Simulation summary

| Crystal | Symmetry | Case | Theory | Remark | Result | experimental value |
|---|---|---|---|---|---|---|
| rock-salt SrO | Fm-3m | - | DFT-LDA | - | TO phonon wavenumber at the Brillouin zone centre 216 cm⁻¹ | zone-centre TO phonon 227 cm⁻¹ |
| orthorhombic perovskite ScNdO3 | - | geometry optimized with r2SCAN | G0W0 from r2SCAN | 4f levels left out | calculated electronic band gap 6.89 eV | ScNdO3 (Pnma): optical gap 5.52 eV (extrapolated as a direct edge, at an unstated temperature, by spectroscopic ellipsometry, on a film) |
| post-perovskite IrCaO3 | - | - | HSEsol | - | V/N 11.0 Å³/atom | volume 11.34 Å³/atom (diffraction) |
| MnSiO3 clinopyroxene | - | - | HSE06 hybrid DFT | - | calculated electronic band gap 4.21 eV | - |
| antifluorite PbMg2 | - | - | BLYP | - | a-axis length 7.006 Å | a = 6.836 Å (300 K) |
| Ag7AsS6 | P213 | on the r2SCAN structure | PBE0 | - | calculated minimum direct energy gap 2.18 eV | - |
| Fe3Y | R-3m, no. 166 | - | r2SCAN+D3 | - | heat of formation 0.01 eV/atom | - |
| IrS2 | Pnma | - | r2SCAN0 | - | calculated electronic band gap 2.21 eV | optical gap 0.9 eV (orthorhombic, polycrystal, p-type) |
| rock salt LaN | Fm-3m, no. 225 | - | PET-OMat (a learned potential that was trained on PBE), at its own relaxed structure and not DFT's | - | V/N 18.7 Å³/atom | volume 18.30 Å³/atom (diffraction) |
| YbNaS2 | R-3m, no. 166 | - | r2SCAN meta-GGA | - | V/N 22.0 Å³/atom | volume 21.68 Å³/atom (293 K, diffraction) |
| 3C-SiC | - | - | vdW-DF-cx | - | shear modulus (isotropic average) 186 GPa; effective isotropic Young modulus Y 434 GPa; Poisson's ratio (polycrystalline average) 0.167; second-order elastic constant C11 385 GPa; second-order elastic constant C12 133 GPa; second-order elastic constant C13 133 GPa | shear modulus 186 GPa (β), Young's modulus 450 GPa (polycrystal, CVD, average of commercial grades), Poisson's ratio 0.16 (beta, ceramic, sintered, about 93% dense), C11 395 GPa, C12 142 GPa (β, single crystal, 298 K) |
| La4Cu6MnS10 | P-1 | - | optB86b-vdW | - | a-axis length 6.517 Å; b 7.296 Å; c lattice constant 8.794 Å; α 83.35 degrees; ∠(a, c) 74.29 degrees; unit-cell parameter γ 89.84 degrees | - |
| tetragonal Na3PS4 | P-42_1c, no. 114 | - | r2SCANh | - | V/N 21.3 Å³/atom | volume 21.44 Å³/atom (300 K, diffraction) |
| α-MnMoO4 | C2/m | - | r2SCAN+U | in its own antiferromagnetic order | net magnetization 0.00 μB/atom | - |
| OsSe2 | Pa-3 | - | r2SCAN+rVV10 | - | V/N 17.6 Å³/atom | volume 17.52 Å³/atom (diffraction) |
| Sn2P2Se6 | P21/c | - | r2SCAN meta-GGA | - | V/N 26.9 Å³/atom | volume 25.25 Å³/atom (diffraction) |
| K2Cd(CN)4 | Fd-3m | - | vdW-DF2 | - | shear modulus (isotropic average) 2.39 GPa; effective isotropic Young modulus Y 6.87 GPa; Poisson's ratio (polycrystalline average) 0.434; second-order elastic constant C11 21.7 GPa; second-order elastic constant C12 15.2 GPa; second-order elastic constant C13 15.2 GPa | - |
| CdCl2-type NiCl2 | R-3m | - | HSEsol | of the electrons alone, at long wavelengths | real part of the refractive index 1.84; birefringence Δn 0.302 | - |
| orthorhombic W3Al2O12 | - | - | revPBE+D3 | D3 may have made this false; the highest polar mode's | TO phonon wavenumber at the Brillouin zone centre 1028 cm⁻¹ | - |
| CuBa2TeO6 | C2/m, no. 12 | - | GGA-PBE | it relaxed far from the starting structure | a-axis length 10.758 Å; b 5.716 Å; c lattice constant 10.238 Å; ∠(a, c) 105.66 degrees | - |
| BiTaO4 | Pnna | - | r2SCAN0 | - | calculated electronic band gap 5.61 eV | BiTaO4 (P-1): band gap 2.77 eV (powder, UV-visible diffuse reflectance) |
| β-CdP2 | P4_32_12, no. 96 | - | B3LYP | - | calculated electronic band gap 2.58 eV | band gap 2.02 eV (single crystal, 293 K) |
| RbYTe2O6 | Pnma, no. 62 | - | r2SCAN+rVV10 | - | V/N 17.3 Å³/atom | volume 17.90 Å³/atom (298 K, diffraction) |
| SnGa2GeS6 | Fdd2, no. 43 | r2SCAN+rVV10 optimized structure | r2SCAN+rVV10 with independent particles and HSE06's gap, where absorption reaches 1 per μm | - | calculated optical energy gap 2.80 eV | - |
| ZnGdCsTe3 | Cmcm, no. 63 | - | BLYP | - | a-axis length 4.605 Å; b 17.799 Å; c lattice constant 12.174 Å | a = 4.416, b = 16.715, c = 11.699 Å (153 K, diffraction, on the paper's own axes) |
| Ga3Pr3Ge2O10S3 | P-62c, no. 190 | - | GGA-PBE | - | V/N 16.0 Å³/atom | - |
| tetragonal Mn2Sb | - | - | r2SCAN+D3 | D3 may have made this false | heat of formation -0.21 eV/atom | formation enthalpy -7.8 kcal/mol (298 K) |
| TiBr2 | P-3m1, no. 164 | - | revTPSS | it relaxed far from the starting structure | a-axis length 3.744 Å; c lattice constant 8.065 Å | a = 3.629, c = 6.492 Å (CdI2 type) |
| Fe2Ca2O5 | Pnma, no. 62 | - | r2SCAN+D3 | - | V/N 12.2 Å³/atom | volume 12.46 Å³/atom (diffraction) |
| C15 Rh2Sm | - | - | PBE+D3 | - | V/N 17.8 Å³/atom | volume 17.61 Å³/atom (diffraction) |
| ferroelectric TaLiO3 | R3c, no. 161 | - | PBE0 | - | heat of formation -2.82 eV/atom | formation enthalpy -1416 kJ/mol (rhombohedral, powder, 298 K, oxide melt solution calorimetry with thermochemical cycle) |
| h-MnLuO3 | P6_3cm, no. 185 | - | r2SCAN meta-GGA | - | heat of formation -3.03 eV/atom | - |